DFT results

Ca3Ni4Ga4 (space group I-43m) by r2SCAN+rVV10 → E_form -0.50 eV atom⁻¹
orthorhombic Rb2NiP2 (space group Cmcm, no. 63), temperature: 300, doping: 20 by a relaxation time of 10 fs in r2SCAN with spin-orbit coupling → power factor S²σ at optimal electron doping at 300 K for a relaxation time of 10 fs 18.1 μW/(cm K²), maximum p-type power factor at 300 K (τ = 10 fs) 17.5 μW/(cm K²)
tetragonal Li5AlS4 (space group I-42m, no. 121) by DFT-PBE → E_form -1.26 eV atom⁻¹
CdAsP (space group P4322) by r2SCAN+rVV10 → total magnetic moment per atom 0.00 μ_B/atom
double perovskite LiLa2VO6 by DFT-PBE → E_form -2.87 eV atom⁻¹
tetragonal CsHgCl3 (space group I4/mcm, no. 140) by DFT-HSE06 → calculated band gap E_g 1.36 eV
cubic Ru2AlSi (space group Fm-3m, no. 225) by DFT-PBE → density 8.26 g/cc, cohesive energy per atom 6.06 eV atom⁻¹, DOS at the Fermi level 0.47 per eV per atom
CuS2 (space group C2/m) by r2SCAN+rVV10 → volume per atom 16.4 Å³/atom; vs measured: CuS2 (P21): volume = 15.46 Å³/atom (293 K, diffraction)
tetragonal CaCrO2 (space group P4/mmm, no. 123) by r2SCAN linear response, Monte Carlo → antiferromagnetic ordering temperature T_N from linear-response exchange parameters 762 K
orthorhombic Ca2MnSb2 (space group Ibam, no. 72) by DFT-r2SCAN → maximum on-site magnetic moment 4.02 μ_B, magnetization 0.00 T, energy of the lowest non-ferromagnetic order relative to the ferromagnetic state -219.6 meV per magnetic atom
triclinic CoVO3 (space group P-1, no. 2) by r2SCAN+U → maximum on-site magnetic moment 2.53 μ_B
tetragonal Li2Gd2InSn (space group P-4m2, no. 115) by DFT-r2SCAN → B_0 47 GPa